formula, space group, case, method, result, experiment
rhombohedral tantalum oxide Ta2O3, R-3, -, r2SCAN, magnetic moment per atom 0.00 Bohr magnetons per atom, -
chalcopyrite NaPN2, I-42d, -, r2SCAN, crystallographic density Dx 3.16 g/cm^3, -
tetragonal strontium iron ruthenium oxide Sr3Fe2RuO8, P4/mmm, -, r2SCAN, crystallographic density Dx 5.66 g/cm^3; atomization energy per atom 5.36 eV atom⁻¹; density of states at the Fermi level 0.195 per eV per atom, -
monoclinic rubidium iron chloride Rb5Fe3Cl12, Cm, -, r²SCAN+U+rVV10, formation enthalpy -1.72 eV atom⁻¹, -
hexagonal yttrium rhodium arsenide YRhAs, P-62m, -, r2SCAN, magnetic moment per atom 0.00 Bohr magnetons per atom, -
monoclinic BaLaMgRuO6, Pc, -, r2SCAN, crystallographic density Dx 6.50 g/cm^3; energy above the convex hull of competing phases 14 meV/atom; atomization energy per atom 5.76 eV atom⁻¹, -
hexagonal ordered Mg0.625Hg0.375, P6_3/mcm, -, r2SCAN, volume 21.5 A^3/atom, volume = 21.90 Å³/atom (diffraction)
orthorhombic EuCN2, Pnnm, -, "the Hubbard-I limit (on PBEsol, with multiplets scaled to measurement)", valence of the f ion in the Hubbard-I limit 2, -
tetragonal cesium mercury telluride Cs2Hg3Te4, P4_2/mbc, -, r²SCAN+rVV10, relative mass taken up as O2 in the first step 1.7 %, -
hexagonal cesium nickel chloride CsNiCl3, P6_3/mmc, -, r²SCAN+rVV10, crystallographic density Dx 3.85 g/cm^3; energy above the convex hull of competing phases -57 meV/atom; atomization energy per atom 3.61 eV atom⁻¹, -
monoclinic lithium iron oxide LiFeO2, P2_1, -, r²SCAN+U, energy above the convex hull of competing phases 34 meV/atom, -
monoclinic aluminum telluride Al2Te5, C2/m, -, r²SCAN+rVV10, magnetic moment per atom 0.00 Bohr magnetons per atom, -
tetragonal intermetallic Nb2V4ZnAl, P4/mmm, -, r2SCAN, crystallographic density Dx 6.51 g/cm^3; atomization energy per atom 4.75 eV atom⁻¹; density of states at the Fermi level 1.06 per eV per atom, -
orthorhombic barium gallium fluoride BaGaF5, P2_12_12_1, -, r2SCAN, formation enthalpy -3.53 eV atom⁻¹, -
monoclinic copper iron gallium oxide CuFeGaO4, C2/c, -, r2SCAN, formation enthalpy -1.49 eV atom⁻¹, -
MgCr2S4, Fd-3m, -, r2SCAN, maximum local moment m_max 2.80 μB; magnetisation μ0M 0.53 T, -
tetragonal lutetium copper selenide LuCuSe2, I-42d, -, r2SCAN, crystallographic density Dx 6.40 g/cm^3; energy above the convex hull of competing phases 211 meV/atom; atomization energy per atom 4.48 eV atom⁻¹, "LuCuSe2 (trigonal, P-3): density = 7.35 g/cm³ (X-ray)"
BeB2CN4, I-4, -, r2SCAN, formation enthalpy -0.85 eV atom⁻¹, -
Tl2AgScF6, P-4m2, -, HSE06, calculated minimum direct band gap 3.79 eV, -
Cu2(OH)F3, Pc, -, r²SCANh, calculated bandgap 2.94 eV, -
Rb2Mn3SnAs4, C222, share: 15, HSE06 with 15% exact exchange, HSE06 band gap with 15% exact exchange 0.39 eV, -
tetragonal strontium molybdenum oxide Sr2MoO4, I4/mmm, -, r²SCAN+U, crystallographic density Dx 5.50 g/cm^3; energy above the convex hull of competing phases -2 meV/atom, -
Ca2Pt9B6, P6/mmm, -, r2SCAN, formation enthalpy -0.47 eV atom⁻¹, -
K3Ag3As2, R-3m, -, HSE06, calculated minimum direct band gap 1.71 eV, -